Compound  Symmetry  System  observed  Method  Remark  Calculated E$_{g}$ [eV]
trigonal La$_{3}$SeS$_{2}$  P-3m1, #164  fixed Y$_{3}$SeS$_{2}$ cell  -  HISS  -  0.00
AgCa2GaSe4  I-42m  -  -  PBE0  -  2.97
orthorhombic wolfram  Cccm, #66  -  W (phase not stated): band gap 0 eV (a metal, no gap)  SOGGA  -  0.00
Cd3STe2  Imm2  -  -  hybrid DFT (HSE06)  -  1.37
wurtz-stannite Cu$_{2}$CdSiS$_{4}$  -  -1.5% strain applied along the [010] axis  unstrained Cu2CdSiS4 (wurtz-stannite, Pmn21): band gap 2.45 eV (300 K, indirect)  M05-2X  -  5.03
trigonal LaY$_{2}$LuO$_{6}$  P3m1, #156  -  -  hybrid DFT (HSE06)  -  5.55
LiInS2  P3m1  -  LiInS2 (orthorhombic, Pna21): band gap 3.57 eV  hybrid DFT (HSE06)  -  3.26
triclinic Nb$_{3}$VO$_{10}$  P1, #1  -  -  DFT-PBEsol  -  2.38
monoclinic Mg$_{4}$CdZnS$_{6}$  P2/m, #10  -  -  hybrid DFT (HSE06)  -  2.51
HfTeHBr  Cm  -  -  optB88-vdW  -  1.58
orthorhombic AlB$_{2}$N$_{3}$  Imm2, #44  (010) biaxial strain, ε$_{∥}$ = +2%, ε$_{⊥}$ = 0  -  DD-RSH-CAM  -  5.32
ScZrTaO6  P42nm  -1.2% biaxial strain in the (001) plane  -  B1WC  -  4.80
monoclinic Ba$_{3}$MoO$_{6}$  C2/m, #12  -0.75% biaxial strain parallel to (001)  -  HISS+SOC  -  4.03
orthorhombic ordered MgZn$_{0.5}$Cd$_{0.5}$PtO$_{4}$  Imm2, #44  [010] axis strained by +1%, remaining dimensions unchanged  -  vdW-DF-cx  -  0.95
Au4SnSiBi4  Pm  +1.5% biaxial strain in the (001) plane  -  DFT (r2SCAN)  -  0.00
orthorhombic Sr$_{2}$PdO$_{4}$  Cmmm, #65  -  -  DFT-PBEsol  -  0.61
spinel cadmium gallium oxide  Fd-3m, #227  -  band gap 3.5 eV (powder, diffuse reflectance)  PBEsol+SOC  -  1.73
trigonal Cd$_{3}$Zn$_{3}$S$_{2}$Se$_{4}$  P3m1, #156  -1.6% strain applied along the [1-100] axis  -  r2SCAN+D3(BJ)-ATM  -  1.24
rhombohedral ordered Ge$_{0.5}$Si$_{3.5}$C  R3m, #160  -3% biaxial strain parallel to (0001)  -  optB88-vdW  -  0.00
PbHfO3  P21/m  -  PbHfO3 (perovskite, Pbam): band gap 3.4 eV (optical measurement)  hybrid DFT (HSE06)  -  3.28
Hf2ZnIn  P4/mmm  -  -  HISS  -  0.00
orthorhombic VHf$_{2}$NbC$_{4}$  Pmmm, #47  -  -  rev-vdW-DF2  -  0.00
trigonal Mg$_{2}$ZnO$_{3}$  P-3m1, #164  -  -  rev-vdW-DF2  -  3.21
orthorhombic Ca$_{3}$GeO  Imma, #74  +2.25% biaxial strain parallel to (001)  Ca3GeO (Imma): optical gap 0.8 eV (from a Tauc plot for a direct gap, at room temperature, by diffuse reflectance, on a pressed powder)  vdW-DF-cx  doubtful: the gap is so narrow that the bands may be crossed or inverted  0.02